Simulation summary

According to HSE06, Al4ZnAu (I41/amd) (same cell size and shape as NiZnAl4) has a density of states within about 0.4 eV of the Fermi energy of 0.183 states/eV per atom.
According to r²SCAN, Sc3HfTa2P6 (C2/m) (on the lattice of Sc3HfZr2P6) has a density of states within about 0.4 eV of the Fermi energy of 0.389 states/eV per atom.
According to HSE06+D3(BJ), Sn3NbS2Se6 (P3m1) has a density of states within about 0.4 eV of the Fermi energy of 0.318 states/eV per atom.
At the HSE06 level, TaPTe (C2/m) shows a density of states within about 0.4 eV of the Fermi energy of 0.319 states/eV per atom.
At the PBEsol level, Ag2YMg (P4/mmm) shows a density of states within about 0.4 eV of the Fermi energy of 0.620 states/eV per atom and a largest normal-mode wavenumber at the simulation cell's Brillouin-zone center of 220.5 cm-1.
According to PBEsol, Al3Pd4 (Immm) has a density of states within about 0.4 eV of the Fermi energy of 0.376 states/eV per atom, a Voigt–Reuss–Hill shear modulus of 46.76 GPa, a VRH Young's modulus of 127.8 GPa, a largest normal-mode wavenumber at the simulation cell's Brillouin-zone center of 343.9 cm-1, an isotropic Poisson ratio (VRH) of 0.367 and an aggregate compressional wave velocity VP of 5.172 km/s.
According to AM05, Ti6Ru2CoNiCu2 (I4mm) has a density of states within about 0.4 eV of the Fermi energy of 0.985 states/eV per atom.
According to HISS, La2GaAl2Sn (Amm2) has a density of states within about 0.4 eV of the Fermi energy of 0.334 states/eV per atom.
At the TM level, Ta4NbTiC6 (C2/m) shows a density of states within about 0.4 eV of the Fermi energy of 0.311 states/eV per atom and an enthalpy of mixing ΔH_mix from the Immm end members TiTa2C3 and NbTa2C3 of -2.977 meV per atom.
At the r²SCAN level, Pb3Si2Ge (Cm) shows a density of states within about 0.4 eV of the Fermi energy of 0.105 states/eV per atom and a largest normal-mode wavenumber at the simulation cell's Brillouin-zone center of 359.1 cm-1.
According to r²SCAN, Ru4LuYGe2Si2 (Amm2) has a density of states within about 0.4 eV of the Fermi energy of 0.456 states/eV per atom, a largest normal-mode wavenumber at the simulation cell's Brillouin-zone center of 400.8 cm-1 and an enthalpy of mixing ΔH_mix from the I4mm end members YRu2GeSi and LuRu2GeSi of 1.001 meV per atom.
In experiments on W (Im-3m), the plasma energy is 6.2 eV (295 K, Drude fit). In experiments on W (Im-3m), the product of resistivity and mean free path is 10.1 10⁻¹⁶ Ω m² (film, by Fuchs' model, Fuchs-Sondheimer fit of resistivity against thickness). According to PBEsol, W has a density of states within about 0.4 eV of the Fermi energy of 0.491 states/eV per atom, an orientationally averaged unscreened plasma frequency of 7.822 eV and a direction-averaged ρλ of 7.889 10⁻¹⁶ Ω m².